Within GGA-PBEsol, RbKZn2As2 in P-3m1 is found to have a formation energy of -0.43 eV per atom. Within LDA, InGaAl2N4 in R-3m (-3% uniaxial strain along [0001], other dimensions held) is found to have a calculated band gap of 1.98 eV. Within GGA-PBEsol, Lu2NS in R3m is found to have a lowest optical phonon at the zone centre (negative if imaginary) of 115.5 cm⁻¹, a resistivity from phonons at 300 K (in the basal plane) of 21.90 μΩ cm, a resistivity from phonons at 300 K (along c) of 102.1 μΩ cm, an electron-phonon coupling constant λ of 0.347 and an electrons' mean free path at 300 K of 5.980 nm. Within PET-OMat-S (machine-learned potential), Ti2Al5Ag in Amm2 is found to have a transverse speed of sound in a polycrystal of 3.772 km/s and an elastic Debye temperature of 494.7 K. Within BEEF-vdW, Sc4PAsBi2 in P2/m is found to have a density of states within about 0.2 eV of the Fermi level of 0.365 states/eV per atom. Sc2YAlN4 in P3m1 was studied in SevenNet-0 (machine-learned potential), where its volume equals 14.2 Å³ per atom. Within HSE, TiSi in Cmcm is found to have a density of states within about 0.4 eV of the Fermi level of 0.317 states/eV per atom. FePdPt2 in P4/mmm (+0.75% uniaxial strain along [110]) was studied in LAK, where its calculated band gap equals 0.00 eV. WMo in Cmmm was studied in GAM, where its volume equals 15.8 Å³ per atom. BaMg2Sb2 in P-3m1 was studied in r²SCAN, where its volume equals 32.6 Å³ per atom. As measured, it has a volume of 31.92 Å³/atom (diffraction). In8Bi3P5 in I-4m2 was studied in r²SCAN, where its density equals 5.861 g/cm³, its mean distance to the nearest neighbour equals 2.645 Å, its lattice constant a equals 8.778 Å, its lattice constant c equals 12.51 Å, its mean distance from P to its 4 nearest neighbours equals 2.620 Å and its mean distance from Bi to its 4 nearest neighbours equals 2.831 Å. In4B2As3Sb3 in P3m1 was studied in GGA-PBEsol, where its volume equals 26.1 Å³ per atom. RuPdAlGa in Pmmm (on the lattice of RuPdZnGa) was studied in GGA-PBEsol, where its resistivity at 300 K equals 7.2 μΩ cm. Within rVV10, YHBrI in P6_3mc (+2% uniaxial strain along [0001]) is found to have an energy relative to the unstrained cell of 0.963 meV/atom and a uniaxial stress, positive in tension of 0.603 GPa. Within HSE, V2Te in I4/mmm is found to have a formation energy of 0.04 eV per atom. Within GGA-PBEsol, YCoH6 in R-3m is found to have a static dielectric constant of 37.2. SrCu2Te2 in I4/mmm (+2.4% uniaxial strain along [100]) was studied in HSE12s+SOC, where its calculated band gap equals 0.99 eV. TiIrSi2 in Pmn2_1 was studied in PET-OMat-S (machine-learned potential), where its bulk modulus equals 174 GPa. Within MS2, BeIn2SiN4 in I-42m is found to have a volume of 11.6 Å³ per atom. K2NaLiZn2O4 in Cm was studied in r²SCAN, where its static dielectric constant equals 10.3. AsSeCl in P2_1/m was studied in LDA, where its hole mass (harmonic mean over directions) equals 1.275 m_e, its shear modulus (Hill average) equals 17.42 GPa, its Young's modulus (Hill average) equals 44.56 GPa and its Poisson's ratio (Hill average) equals 0.279. Within DD-r2SCANH, K2Na2OSe in P4mm (+1.6% biaxial strain in the (100) plane, other dimensions held) is found to have a calculated band gap of 3.96 eV. Within r²SCAN, AgZnSO4F in C2/c is found to have a formation energy of -1.49 eV per atom. Co2AlSi2 in P-3m1 (-0.75% biaxial strain in the (10-10) plane) was studied in PET-OMat-S (machine-learned potential), where its volume equals 12.3 Å³ per atom.